Simulation summary

PBEsol run on Li2PtF6 (#225) (remark: doubtful) finished: directionally averaged hole effective mass (harmonic mean) = 2.965 m₀
HSE06 run on orthorhombic tridymite (SiO2) (#20), ε_biax = +1.6% in the (010) plane finished: computed minimum direct energy gap = 7.351 eV, strain energy Es = 0.571 meV atom⁻¹, avg. in-plane stress (+ = tension) = 0.804 GPa; vs experiment: unstrained SiO2 (P42/mnm): optical gap 8.75 eV (single crystal, 290 K, optical absorption threshold)
HSE06 run on NaLi2Y3S6 (#12) finished: computed minimum direct energy gap = 3.512 eV, shear modulus (VRH average) = 30.42 GPa, modulus of elasticity (Hill average) = 75.64 GPa, Poisson's ratio (Voigt–Reuss–Hill average) = 0.243, polycrystalline longitudinal elastic wave velocity vl = 5.254 km/s, vt (polycrystal) = 3.061 km/s
HSE06 run on Pb2CdBeSe4 (#156) finished: computed bandgap = 1.11 eV
PET-OMat-S (machine-learned potential) run on BAl4As4Sb (#119) finished: shear modulus (VRH average) = 37.76 GPa, modulus of elasticity (Hill average) = 95.91 GPa, single-crystal elastic constant C11 = 121.5 GPa, single-crystal elastic constant C12 = 31.67 GPa, single-crystal elastic constant C13 = 51.26 GPa, single-crystal elastic constant C33 = 114.7 GPa
r2SCAN+D3(BJ) run on C20H8Se2 (#14) finished: computed minimum direct energy gap = 1.952 eV
PBEsol run on ScRh4Ga3 (#47) finished: average volume per atom = 14.1 Å^3/atom
r2SCAN+rVV10 run on CrS2 (#160) finished: a = 3.038 Å, c lattice constant = 18.25 Å, mass per unit volume = 3.966 g/cm^3, average nearest-neighbor distance ⟨dNN⟩ = 2.280 Å